Calculated properties

LuCuSi (P63mc), +2% biaxial strain in the (0001) plane / LDA / volume per atom: 16.5 Å³ per atom [measured: unstrained LuCuSi (P63/mmc): volume = 17.33 Å³/atom (diffraction)]
Au$_{2}$HfSr (P4/mmm, tetragonal) / r²SCAN+rVV10 / volume per atom: 22.7 Å³ per atom